| crystal | space group | case | theory | remark | result | lab value |
|---|---|---|---|---|---|---|
| rock-salt NiO | - | - | DFT (r2SCAN) | not the ground state; doubtful | average volume per atom 9 Å3/atom | volume = 9.12 Å³/atom (diffraction) |
| In1 O2 Sc1 Se1 | P2/m | external pressure of 10 GPa | DFT (PBEsol) | - | average volume per atom 15 Å3/atom | - |
| Co1 Ru1 | Pm | - | RPBE | - | magnetic moment 0.5 μB/atom | - |
| Al2 La3 O9 Ti1 | P4/mmm | - | DFT (PBEsol) | - | average volume per atom 11 Å3/atom | - |
| Mg1 O7 Zn6 | Imm2 | (001) in-plane biaxial strain of +3% | rigid-ion Morse (force field) | - | strain energy 4.109 meV atom⁻¹; mean in-plane stress (negative in compression) 1.690 GPa | - |
| C1 P2 Ta3 | R32 | - | DFT (PBEsol) | - | unit-cell edge length a 5.588 angstrom; cell parameter along the c axis 9.432 angstrom; mass density 12.05 g/cm^3; mean distance to the closest neighbouring atom 2.411 angstrom | - |
| Ba1 Mn1 Sb2 | I4/mmm | (001) in-plane biaxial strain of -0.5% | DFT (PBE) | - | lattice strain Δd/d_0 of the (001) planes 0.418 % | - |
| ordered NaCl0.5Br0.5 | R-3m | - | DFT (LDA) | - | average volume per atom 22 Å3/atom | - |